compound & symmetry & system & functional & result & observed \\
\hline
MgCdZn3Te5 & R3m & - & DD-RSH-CAM & calculated smallest direct gap 2.341 eV & - \\
BAl2N3 & Cc & - & rev-vdW-DF2 & calculated smallest direct gap 3.309 eV & - \\
Ga$_3$P$_2$As & Imm2 & on the lattice of Al3P2As & hybrid DFT (HSE06) & calculated smallest direct gap 2.254 eV & - \\
r-BN & R3m & - & sX-LDA & calculated smallest direct gap 5.885 eV & BN (hexagonal (h-BN), P63/mmc): smallest direct gap = 6.45 eV (film, doped, 300 K, photocurrent excitation spectroscopy) \\
AlBN2 & Pmn21 & at 12 GPa & hybrid DFT (HSE06) & calculated smallest direct gap 6.168 eV & - \\
ScGaAl$_2$N$_4$ & Cmmm & - & B3PW91 & calculated smallest direct gap 3.903 eV & - \\
Cu2TeBr6 & R-3 & -2.4% uniaxial strain along [1-100] & rev-vdW-DF2 & calculated smallest direct gap 0.966 eV & - \\
boron monoselenide (BSe) & R3m & on the lattice of BS & r2SCAN+rVV10 & calculated smallest direct gap 3.969 eV & - \\
CuInSnSe$_4$ & I-4 & - & DFT (r2SCAN) & calculated smallest direct gap 0.662 eV & - \\
Cs$_2$Ba$_2$AsSb & P4mm & - & HSE12 & calculated smallest direct gap 1.692 eV & - \\
RbMgH2F & P4/mmm & +1.5% uniaxial strain along [110] & hybrid DFT (HSE06) & calculated smallest direct gap 4.928 eV; energy relative to the unstrained cell 0.757 meV/atom; uniaxial stress, positive in tension 1.157 GPa & - \\
Zn$_4$SeSPo$_2$ & I-4 & +3% uniaxial strain along [110] & GAM & calculated smallest direct gap 0.193 eV & - \\
MgHgSe2 & Pmn21 & - & hybrid DFT (HSE06) & calculated smallest direct gap 1.332 eV & - \\
ordered Sr$_{0.5}$Ca$_{0.5}$I$_2$ & Cmmm & - & GW (G₀W₀@r2SCAN) & calculated smallest direct gap 6.168 eV & - \\
Y$_2$LuAlO$_6$ & R-3 & +2% biaxial strain in the (10-10) plane & optB86b-vdW & calculated smallest direct gap 4.219 eV & - \\
Mg4ZnS3Se2 & R3m & +1% biaxial strain in the (0001) plane, other dimensions held & DFT (r2SCAN) & calculated smallest direct gap 2.729 eV & - \\